Simulation summary

DFT (PBE) run on TiHfSi2 in #11 finished: mean atomic volume = 16 Å³/atom
PET-MAD-S 1.6 (machine-learned potential) run on Cd2PbSSe2 in #164 finished: mean atomic volume = 24 Å³/atom
DFT (PBE) run on VTaO5 in #11, +1.12% [010]/[001] shear strain (remark: doubtful) finished: average electron effective mass = 2.53 m_e
MACE-MPA-0 (machine-learned potential) run on NbTiSe4 in #65 finished: mean atomic volume = 24 Å³/atom
MACE-MPA-0 (machine-learned potential) run on AlGaSb2 in #115, under 4 GPa pressure finished: mean atomic volume = 28 Å³/atom
DFT (r2SCAN) run on ZrSe2, 2D form, +6% in-plane uniaxial strain perpendicular to the shortest lattice vector finished: calculated minimum direct band gap = 1.022 eV
PET-OMat-S (machine-learned potential) run on GaInPAs in #160, biaxially strained by -1% in the (0001) plane (remark: without LO-TO splitting) finished: highest-frequency Γ mode without LO–TO splitting = 329 cm^-1
r2SCAN+D3(BJ)-ATM run on Sn3Ge3As8 in #166 finished: mean atomic volume = 24 Å³/atom
DFT (PBE) run on TiHfPb2O6 in #99 finished: formation energy = -2.4 eV/atom
DFT-LDA run on h-MgO in #194, relaxed from P63/mmc finished: formation energy = -3.1 eV/atom [experimental value: MgO (phase not stated): formation enthalpy = -146.1 kcal/mol (291 K, possibly amorphous, state uncertain)]
DFT (PBE) run on BiAgPBr in #6, under 1.5 GPa pressure finished: density of electronic states g(E) within roughly 0.2 eV on either side of the Fermi level = 0.243 states/eV per atom
DFT (r2SCAN) run on Al2ZrO5 in Cmcm, +2% biaxial strain in the (001) plane finished: hole eff. mass (directional harmonic avg.) = 1.139 m_e, energy difference ΔE with respect to the unstrained lattice = 8.524 meV/atom, avg. in-plane stress (+ = tension) = 6.043 GPa
HSE06@PBE run on PbZrO3 in P4mm finished: calculated minimum direct band gap = 3.683 eV
revPBE run on VPd3Ni2SiGe2 in Pm, +2.4% biaxial strain in the (001) plane, other dimensions held finished: density of electronic states g(E) within roughly 0.2 eV on either side of the Fermi level = 0.660 states/eV per atom, spin polarisation near the Fermi level = -7.52 %, maximum local spin moment = 1.544 μB
DFT (PBE) run on Sr6N2BiSb in Fm-3m finished: calculated minimum direct band gap = 0.265 eV
SevenNet-0 (machine-learned potential) run on cubic Na3SbSe4 in I-43m, -1.2% biaxial strain in the (001) plane finished: mean atomic volume = 26 Å³/atom [experimental value: unstrained Na3SbSe4 (I-43m): volume = 26.38 Å³/atom (diffraction)]